formula & symmetry & system & method & average volume per atom [Å³ per atom] & measured \\
\hline
YSc2InC & P4/mmm & - & r²SCAN & 20.5 & - \\
Al₂Cd₄Y₃ & No. 12 & - & PET-OMat-S (machine-learned potential) & 23.7 & - \\
GaNF & No. 12 & - & r2SCAN+rVV10 & 18.4 & - \\
GaAuCu₂Se₄ & No. 121 & +2% biaxial strain parallel to (100) & r²SCAN & 22.3 & - \\
PtCo₂Fe₅ & No. 160 & +3% biaxial strain parallel to (0001) & PBEsol & 12.2 & - \\
Ni₅Pd₅Co₂ & No. 12 & - & EAM (force field) & 12.8 & - \\
NiCo₂Ru₅ & No. 166 & - & r²SCAN & 13.0 & - \\
MnTe₂ & No. 64 & -1.6% biaxial strain parallel to (001) & LDA & 22.8 & unstrained MnTe2 (Pa-3): volume 27.89 Å³/atom (diffraction) \\
Mg₂SiO₄ & No. 164 & under uniaxial strain of -0.75% in the [11̄00] direction & rigid-ion Morse (force field) & 10.7 & unstrained Mg2SiO4 (Pnma): volume 10.37 Å³/atom (295 K, diffraction) \\
Bi₂GeN & No. 194 & - & r²SCAN & 21.4 & - \\
AlCoMn₂ & No. 216 & -1.5% biaxial strain parallel to (110) & MACE-MPA-0 (machine-learned potential) & 11.4 & - \\
Nb₂TaHfS₈ & No. 12 & - & rVV10 & 20.5 & - \\